Simulation summary

compound  symmetry  method  B0 [GPa]  experiment
FeF3  P2221  r2SCAN+U  101  FeF3 (R-3c): bulk modulus 14 GPa (time-of-flight neutron powder diffraction to 8.28 GPa)
MgV4O5  C2/m  r2SCAN+U  139  -